| compound | space group | system | lab value | functional | result |
|---|---|---|---|---|---|
| SrAl2O4 (strontium aluminate) | P2_1/m | - | SrAl2O4 (P21): volume 13.71 Å³/atom (diffraction) | PBEsol | volume per atom 11.1 Å3/atom |
| BaRu2GeP | I4mm | - | - | MS-PBEl | formation enthalpy -0.68 eV/atom |
| CsBe4As3 | P4/mmm | - | - | r²SCAN | formation enthalpy -0.36 eV/atom |
| LuAsS2 | Cm | - | - | PET-MAD-S 1.6+D3(BJ) (machine-learned potential) | isotropic shear modulus μ (Hill approximation) 18.46 GPa; Hill-averaged Young's modulus 47.41 GPa; Poisson's ratio (Hill) 0.284; polycrystalline P-wave velocity 3.433 km/s; polycrystalline shear wave velocity 1.886 km/s; ΘD (elastic) 213.7 K |
| titanium dioxide-II | - | ε = +2.4% along [010], all other strain components zero | unstrained TiO2 (anatase, I41/amd): smallest direct gap 3.5 eV | GFN1-xTB (tight binding) | calculated minimum direct band gap 2.069 eV |
| Pt3Cd | Pm-3m | - | - | r²SCAN | electrical resistivity at 300 K 12.8 μΩ·cm |
| CaCuF6 | R-3 | (0001) biaxial strain, ε∥ = +1.6%, ε⊥ = 0 | - | PBEsol | lowest zone-center optical phonon frequency (negative if imaginary) 95.64 cm^-1 |
| BaLu2Se4 | Fd-3m | - | BaLu2Se4 (Pnma): volume 27.54 Å³/atom (293 K, diffraction) | r²SCAN | volume per atom 32.6 Å3/atom |
| Cd2Sn2As2BiSb | C2 | uniaxially strained by +1.2% along [100] | - | r²SCAN | length of lattice vector a 14.38 angstrom; b 6.264 angstrom; c lattice constant 6.450 angstrom; density ρ 6.055 g/cm³; nearest-neighbor distance averaged over all atoms 2.715 angstrom; shortest bond length from Bi to its first coordination sphere 2.891 angstrom |
| CsKLiSb | R3m | - | - | PET-OMat-S (machine-learned potential) | volume per atom 43.3 Å3/atom |
| MoNiCu2 | P4mm | - | - | MACE-MPA-0 (machine-learned potential) | volume per atom 12.7 Å3/atom |
| GeH | P-3m1 | - | - | HSE06 | calculated minimum direct band gap 1.805 eV |